First-principles data

Crystal  Space group  Functional  Result  experiment
V2W15P3  Amm2  r²SCAN  net magnetization 0.00 μB per atom  -
monoclinic La<sub>5</sub>B<sub>2</sub>N<sub>6</sub>  C2/m, #12  r²SCAN  calculated band gap E<sub>g</sub> 0.00 eV  -
tetragonal WMoF<sub>6</sub> (tungsten molybdenum fluoride)  P4/mmm, #123  r²SCANh  largest local moment 1.69 Bohr magnetons; magnetization 0.00 T; FM stabilisation energy against the most favourable competing order -168 meV per magnetic atom  -
orthorhombic Mg<sub>3</sub>VO<sub>4</sub> (magnesium vanadium oxide)  Cmmm, #65  r²SCAN  net magnetization 0.00 μB per atom  -
Sr2CuAlO4  P4/mmm  r²SCAN+rVV10  mean atomic volume 13.5 Å^3/atom  -
orthorhombic Cs<sub>2</sub>NiO<sub>3</sub> (cesium nickel oxide)  Cmcm, #63  r²SCAN+U  largest local moment 1.86 Bohr magnetons; magnetization 0.00 T  -
cubic double perovskite OsCrSr<sub>2</sub>O<sub>6</sub>  -  GGA-PBE  largest local moment 1.98 Bohr magnetons; magnetization 0.00 T  OsCrSr2O6 (R-3): ordered moment 2.03 μB (for Cr, give or take 0.3, at 2 K, by neutron diffraction, on a powder); OsCrSr2O6 (R-3): saturation moment per atom 0.022 μB (polycrystal, 4.5 K, vibrating-sample magnetometry up to 35 T)
cubic ceric oxide  -  r²SCAN+U  mass density 7.10 g/cm³  density 7.22 g/cm³
triclinic GaGeBr<sub>5</sub>  P-1, #2  r²SCAN+D4  lattice energy U<sub>L</sub> 193.2 kJ mol⁻¹  -
cubic Ag<sub>3</sub>Sb (silver antimonide)  Pm-3m, #221  r²SCAN  mean atomic volume 19.3 Å^3/atom  Ag3Sb (Pmm2): volume 18.93 Å³/atom (diffraction)
MnTaO3F  Pc  r²SCAN+U  ΔE<sub>f</sub> -2.96 eV atom⁻¹  -
orthorhombic Tm<sub>2</sub>TeS<sub>2</sub>  Immm, #71  r²SCAN  ΔE<sub>f</sub> -2.03 eV atom⁻¹  -
hexagonal TlNiCl<sub>3</sub> (thallium nickel chloride)  P6<sub>3</sub>/mmc, #194  r²SCAN  largest local moment 1.58 Bohr magnetons; magnetization 0.00 T; FM stabilisation energy against the most favourable competing order -10 meV per magnetic atom  -
trigonal BeCN<sub>2</sub>  P3<sub>2</sub>21, #154  r²SCAN+rVV10  calculated band gap E<sub>g</sub> 2.55 eV  -
defect pyrochlore TaTlO<sub>3</sub>  -  GGA-PBE  mass density 9.24 g/cm³; formation energy ΔE<sub>cp</sub> relative to the most competing phases -60 meV atom⁻¹; cohesion energy 6.16 eV atom⁻¹  -
cubic intermetallic VOs  Pm-3m, #221  r²SCAN  largest local moment 0.82 Bohr magnetons; magnetization 0.31 T; unsigned degree of spin polarisation at E<sub>F</sub> 65 %; FM stabilisation energy against the most favourable competing order 46 meV per magnetic atom  -